Calculated properties

KCo2As2 in I4/mmm, No. 139 | hybrid DFT (HSE06) | calculated band gap 0.00 eV [measured: band gap = 0 eV (a metal, no gap)]
ZrZnCoAl in F-43m, No. 216 | hybrid DFT (HSE06) | calculated band gap 0.30 eV
Y3Zr3Sb2As4 in P-1, No. 2 | hybrid DFT (HSE06) | calculated band gap 0.00 eV
In3GaAl3P7 in R3m | PBE0-1/3+SOC | calculated band gap 2.98 eV
β-cristobalite SiO2 in I-42d, No. 122, under uniaxial strain of +1% in the [110] direction | sX-LDA | calculated band gap 7.35 eV [measured: unstrained SiO2 (amorphous): band gap = 8.9 eV (approximate)]
BaSr2Tl3S3Cl3 in Cm, No. 8, (001)-plane biaxial strain: +2%, cell clamped out of plane | M06-2X | calculated band gap 5.25 eV
SnB2TiS6 in R-3, No. 148 | hybrid DFT (HSE06) | calculated band gap 1.02 eV
Pb3HgTe4 in R3m, No. 160 | hybrid DFT (HSE06) | calculated band gap 1.00 eV
Mg2CdHg2Te5 in R3m, No. 160 | HISS | calculated band gap 1.23 eV
In2Ga5Sb4As3 in Cm, No. 8 | DFT (PBEsol) | calculated band gap 0.00 eV
Sc7InO12 in Pm, No. 6 | hybrid DFT (HSE06) | calculated band gap 4.31 eV
Pb2SSe in C2/m, No. 12, (001) biaxial strain, ε = -1% | HSE12s | calculated band gap 0.53 eV [measured: unstrained PbS0.5Se0.5 (alloy, Fm-3m): band gap = 0.33 eV (300 K)]
Ti2Mo2Se5Te3 in P3m1, +3% biaxial strain in the (0001) plane | hybrid DFT (HSE06) | calculated band gap 0.00 eV
Te2Se in R3m, No. 160, (0001) biaxial strain, ε = +1.2% | evGW@r²SCAN | calculated band gap 0.60 eV
HfTiN2O in I4mm, No. 107 | HSE12 | calculated band gap 2.52 eV
In2Se5 in I4/m, No. 87 | DD-RSH-CAM | calculated band gap 2.15 eV